Formula, Space group, Case, experiment, Theory, Remark, Result
Ac2SH4, R-3m, -, -, SevenNet-0 (machine-learned potential), -, shear modulus (Hill average) 17.94 GPa; Young's modulus (Hill average) 49.72 GPa; elastic constant C11 119.6 GPa; elastic constant C12 65.79 GPa; elastic constant C13 41.19 GPa; elastic constant C33 120.7 GPa
C8H9N3O2Se2, P-1, at the lattice parameters of C8H9N3O2S2, -, rVV10, -, shear modulus (Hill average) 8.67 GPa; Young's modulus (Hill average) 23.25 GPa; Poisson's ratio (Hill average) 0.340
TiAg2Al5, I4/mmm, on the lattice of TiCo2Al5, -, MACE-MPA-0 (machine-learned potential), -, shear modulus (Hill average) 82.49 GPa; Young's modulus (Hill average) 220.6 GPa; elastic constant C11 306.0 GPa; elastic constant C12 142.2 GPa; elastic constant C13 209.7 GPa; elastic constant C33 318.5 GPa
Nb2Au, C2/m, -, -, PET-OMat-S (machine-learned potential), -, shear modulus (Hill average) 40.60 GPa; Young's modulus (Hill average) 112.1 GPa; Poisson's ratio (Hill average) 0.380; longitudinal speed of sound in a polycrystal 4.237 km/s; transverse speed of sound in a polycrystal 1.863 km/s; elastic Debye temperature 238.4 K
cubic gallium mononitride, -, -, "C11 285 GPa (4.7 K, picosecond acoustics); GaN (F-43m): Young's modulus 293 GPa (film, Berkovich nanoindentation), C12 149 GPa (film, 515 nm, 295 K, surface Brillouin scattering), C44 157.7 GPa (film, 515 nm, 295 K, surface Brillouin scattering); GaN (P63mc): shear modulus 118 GPa, Poisson's ratio 0.183 (298 K)", SevenNet-0 (machine-learned potential), -, shear modulus (Hill average) 85.05 GPa; Young's modulus (Hill average) 221.0 GPa; elastic constant C11 248.1 GPa; elastic constant C12 151.1 GPa; elastic constant C44 123.8 GPa; Poisson's ratio (Hill average) 0.299
MgFe2B2, I4/mmm, -, -, r2SCAN meta-GGA, not the ground state; doubtful, shear modulus (Hill average) 83.82 GPa; Young's modulus (Hill average) 217.7 GPa; elastic constant C11 239.8 GPa; elastic constant C12 200.2 GPa; elastic constant C13 96.65 GPa; elastic constant C33 356.3 GPa
AlSCl, R3m, -, -, PET-MAD-S 1.6+D3(BJ) (machine-learned potential), -, shear modulus (Hill average) 15.89 GPa; Young's modulus (Hill average) 40.23 GPa; elastic constant C11 93.03 GPa; elastic constant C12 27.18 GPa; elastic constant C13 6.75 GPa; elastic constant C33 32.41 GPa
Cu5Zn2Ga, I4/mmm, -, -, MACE-MPA-0 (machine-learned potential), -, shear modulus (Hill average) 37.55 GPa; Young's modulus (Hill average) 101.6 GPa; elastic constant C11 144.0 GPa; elastic constant C12 95.78 GPa; elastic constant C13 108.1 GPa; elastic constant C33 126.8 GPa
BaGd2Se3, P-3m1, -, -, PET-OMat-S (machine-learned potential), not the ground state, shear modulus (Hill average) 29.32 GPa; Young's modulus (Hill average) 74.18 GPa; elastic constant C11 88.74 GPa; elastic constant C12 26.32 GPa; elastic constant C13 40.52 GPa; elastic constant C33 81.54 GPa
MoAg, R-3m, -, -, EAM (force field), -, shear modulus (Hill average) 38.67 GPa; Young's modulus (Hill average) 105.6 GPa; energy relative to the Pmma structure -129.5 meV/atom; Poisson's ratio (Hill average) 0.365; longitudinal speed of sound in a polycrystal 4.327 km/s; transverse speed of sound in a polycrystal 1.994 km/s
MgYPd, Pnma, -, -, PET-OMat-S (machine-learned potential), -, shear modulus (Hill average) 16.51 GPa; Young's modulus (Hill average) 45.80 GPa; energy relative to the P-62m structure 14.02 meV/atom; Poisson's ratio (Hill average) 0.387; longitudinal speed of sound in a polycrystal 4.015 km/s; transverse speed of sound in a polycrystal 1.723 km/s
AgCdPS4, I-4, -, -, PET-OMat-S+D3(BJ) (machine-learned potential), -, shear modulus (Hill average) 8.89 GPa; Young's modulus (Hill average) 24.37 GPa; elastic constant C11 36.96 GPa; elastic constant C12 23.35 GPa; elastic constant C13 32.72 GPa; elastic constant C33 48.07 GPa
Mn2Mo, P63/mmc, -, -, SevenNet-0 (machine-learned potential), -, shear modulus (Hill average) 44.12 GPa; Young's modulus (Hill average) 124.4 GPa; elastic constant C11 291.3 GPa; elastic constant C12 189.3 GPa; elastic constant C13 201.1 GPa; elastic constant C33 291.4 GPa
Mo3S2Se4, Cm, -, -, PET-OMat-S+D3(BJ) (machine-learned potential), -, shear modulus (Hill average) 34.94 GPa; Young's modulus (Hill average) 86.57 GPa; Poisson's ratio (Hill average) 0.239
NbRuO4, Cmmm, -, -, PET-OMat-S (machine-learned potential), -, shear modulus (Hill average) 79.19 GPa; Young's modulus (Hill average) 211.7 GPa; Poisson's ratio (Hill average) 0.336; longitudinal speed of sound in a polycrystal 7.206 km/s; transverse speed of sound in a polycrystal 3.578 km/s; elastic Debye temperature 529.0 K
FePt6Ag, P4/mmm, -, -, MACE-MPA-0 (machine-learned potential), -, shear modulus (Hill average) 72.21 GPa; Young's modulus (Hill average) 194.7 GPa; elastic constant C11 275.9 GPa; elastic constant C12 179.5 GPa; elastic constant C13 181.7 GPa; elastic constant C33 283.7 GPa
ordered Zr0.5Ti0.5Hf2TaGe2, Pmm2, -, -, MACE-MPA-0 (machine-learned potential), -, shear modulus (Hill average) 47.60 GPa; Young's modulus (Hill average) 128.2 GPa; Poisson's ratio (Hill average) 0.347; longitudinal speed of sound in a polycrystal 4.246 km/s; transverse speed of sound in a polycrystal 2.056 km/s; elastic Debye temperature 260.1 K
ordered Ba0.5Sr0.5Ge2O3, Amm2, -, -, SevenNet-l3i5 (machine-learned potential), -, shear modulus (Hill average) 13.71 GPa; Young's modulus (Hill average) 37.05 GPa; Poisson's ratio (Hill average) 0.351; longitudinal speed of sound in a polycrystal 3.608 km/s; transverse speed of sound in a polycrystal 1.729 km/s; elastic Debye temperature 219.1 K
ordered NbMnNiAl0.75Ga0.25, P-43m, -, -, MACE-MPA-0 (machine-learned potential), -, shear modulus (Hill average) 57.38 GPa; Young's modulus (Hill average) 152.5 GPa; elastic constant C11 193.3 GPa; elastic constant C12 126.0 GPa; elastic constant C44 82.04 GPa; Poisson's ratio (Hill average) 0.329
Ce2PdPt5Al4, Cmmm, -, -, PET-OMat-S (machine-learned potential), -, shear modulus (Hill average) 67.48 GPa; Young's modulus (Hill average) 172.8 GPa; Poisson's ratio (Hill average) 0.281; longitudinal speed of sound in a polycrystal 4.452 km/s; transverse speed of sound in a polycrystal 2.458 km/s; elastic Debye temperature 309.9 K
Ti2FeCo2, Immm, -, -, SevenNet-l3i5 (machine-learned potential), -, shear modulus (Hill average) 31.82 GPa; Young's modulus (Hill average) 88.41 GPa; Poisson's ratio (Hill average) 0.389; longitudinal speed of sound in a polycrystal 5.160 km/s; transverse speed of sound in a polycrystal 2.198 km/s; elastic Debye temperature 310.0 K
ordered WGe0.5Si1.5, Cm, -, -, PET-OMAD-S (machine-learned potential), -, shear modulus (Hill average) 160.7 GPa; Young's modulus (Hill average) 383.2 GPa; Poisson's ratio (Hill average) 0.192; longitudinal speed of sound in a polycrystal 6.323 km/s; transverse speed of sound in a polycrystal 3.902 km/s; elastic Debye temperature 534.8 K
Ga3B3P2Sb4, Cm, -, -, PET-OMAD-S (machine-learned potential), -, shear modulus (Hill average) 52.33 GPa; Young's modulus (Hill average) 129.3 GPa; Poisson's ratio (Hill average) 0.235; Vickers hardness (empirical estimate) 7.902 GPa; longitudinal speed of sound in a polycrystal 5.220 km/s; transverse speed of sound in a polycrystal 3.071 km/s
Ba2Zr2O5, P4/mmm, -, -, SevenNet-0 (machine-learned potential), -, shear modulus (Hill average) 58.57 GPa; Young's modulus (Hill average) 150.2 GPa; elastic constant C11 279.2 GPa; elastic constant C12 85.10 GPa; elastic constant C13 60.90 GPa; elastic constant C33 135.1 GPa
SrCu3Ge4O12, Im-3, -, -, r2SCAN meta-GGA, -, shear modulus (Hill average) 136.9 GPa; Young's modulus (Hill average) 342.4 GPa; elastic constant C12 133.6 GPa; elastic constant C44 133.5 GPa; largest spin moment on one atom 0.660 μB; transverse speed of sound in a polycrystal 4.565 km/s
antiperovskite La3InO, -, -, -, MACE-MPA-0 (machine-learned potential), -, shear modulus (Hill average) 37.20 GPa; Young's modulus (Hill average) 94.51 GPa; elastic constant C11 120.5 GPa; elastic constant C12 42.64 GPa; elastic constant C44 36.08 GPa; Poisson's ratio (Hill average) 0.270
silver thioaluminate, P42/m, -, -, r2SCAN meta-GGA, -, shear modulus (Hill average) 6.08 GPa; Young's modulus (Hill average) 15.25 GPa; elastic constant C11 17.71 GPa; elastic constant C12 -0.72 GPa; elastic constant C13 3.89 GPa
AgAuS, C2/c, -, -, PET-OMat-S+D3(BJ) (machine-learned potential), -, shear modulus (Hill average) 10.41 GPa; Young's modulus (Hill average) 28.47 GPa; highest zone-centre vibration of the computed cell 323.7 cm⁻¹; Poisson's ratio (Hill average) 0.367; longitudinal speed of sound in a polycrystal 2.414 km/s; transverse speed of sound in a polycrystal 1.105 km/s
hafnium(IV) sulfide, P-3m1, at the lattice parameters of HfSe2, -, optB88-vdW, -, shear modulus (Hill average) 15.39 GPa; Young's modulus (Hill average) 34.04 GPa; elastic constant C11 107.9 GPa; elastic constant C12 11.98 GPa; elastic constant C13 -2.75 GPa
CoNi12Cu3, P4/mmm, -, -, PET-OMat-S (machine-learned potential), -, shear modulus (Hill average) 84.44 GPa; Young's modulus (Hill average) 221.1 GPa; elastic constant C11 257.5 GPa; elastic constant C12 161.0 GPa; elastic constant C13 161.3 GPa; elastic constant C33 257.1 GPa
Fe5Pt6Mn, Cmmm, -, -, PET-OMat-S (machine-learned potential), -, shear modulus (Hill average) 77.84 GPa; Young's modulus (Hill average) 203.1 GPa; Poisson's ratio (Hill average) 0.305; longitudinal speed of sound in a polycrystal 4.337 km/s; transverse speed of sound in a polycrystal 2.299 km/s; elastic Debye temperature 316.4 K
Ti4GeC2P, P-6m2, -, -, PET-MAD-S 1.6 (machine-learned potential), -, shear modulus (Hill average) 107.4 GPa; Young's modulus (Hill average) 261.5 GPa; elastic constant C11 271.0 GPa; elastic constant C12 87.06 GPa; elastic constant C13 104.5 GPa; elastic constant C33 252.8 GPa